First-principles data

Ta3VO10 in P1
functional: HSE06
volume per atom: 11.6 Å³/atom

ordered Ta0.5Nb0.5Bi in Pmm2
functional: N12
volume per atom: 22.2 Å³/atom

PtCu2In in P4/mmm
functional: PBEsol
volume per atom: 14.4 Å³/atom

CaMnSi2O6 in R-3
functional: r2SCAN
volume per atom: 12.6 Å³/atom
experiment: CaMnSi2O6 (C2/c): volume = 11.48 Å³/atom (diffraction)

CdSnS2 in P4/mmm
functional: HSE06
volume per atom: 22.3 Å³/atom

AgIrS2 in P-3m1
functional: r2SCAN+D3(BJ)-ATM
volume per atom: 17.3 Å³/atom

Ti3Cu in I4/mmm
functional: EAM (force field)
remark: doubtful: it relaxed to a cell whose proportions differ from the given one's by over 8%
volume per atom: 16.4 Å³/atom
experiment: Ti3Cu (P4/mmm): volume = 15.53 Å³/atom (diffraction)

CsRbK2OI2 in I4mm
functional: LDA
volume per atom: 34.7 Å³/atom

ordered Ga0.25Al0.75Sb in P3m1
functional: PBEsol
volume per atom: 29.0 Å³/atom

Li2LaBiSeS3 in Pm
functional: r2SCAN
volume per atom: 23.4 Å³/atom

fluorite-type CoSi2 in Fm-3m, -1% uniaxial strain along [111]
functional: GFN1-xTB (tight binding)
volume per atom: 13.6 Å³/atom
experiment: unstrained CoSi2 (Fm-3m): volume = 12.87 Å³/atom (diffraction)

zinc telluride in R3m
functional: SevenNet-l3i5+D3(BJ) (machine-learned potential)
volume per atom: 28.4 Å³/atom
experiment: ZnTe (F-43m): volume = 28.22 Å³/atom (diffraction)

TaB3 in C2/m
functional: HSE06
volume per atom: 9.8 Å³/atom

BeZnGeTe4 in I-4
functional: r2SCAN0
volume per atom: 28.4 Å³/atom

Si7Ge9 in P3m1
functional: r2SCAN
volume per atom: 21.5 Å³/atom

YZrIr2Al in F222
functional: HISS
volume per atom: 19.7 Å³/atom